formula  symmetry  system  theory  theoretical energy band gap [eV]  experiment
Ca₂GeSi  Amm2  -  HSE  0.00  -
Mg₂Zn₂SeTe₃  P4̄m2  -  HSE  2.53  -
Y2SH4  R-3m  -  r²SCAN  1.50  -
Ba₃In₂O₆  I4/mmm  +2% uniaxial strain along [110]  r²SCAN+D3(BJ)  1.31  unstrained Ba3In2O6 (tetragonal, I4/mmm): band gap = 2.8 eV (powder)
AuLiCuPSe₄  I4̄  -  LDA (VWN)  0.29  -
CdZn₅SSe₅  Pm  -  HSE  2.28  -
AlSi₃C₃N  Pm  -  HSE  3.58  -
Hf₂SnS₂Se₄  P3m1  +2% uniaxial strain along [11-20]  TASK  1.07  -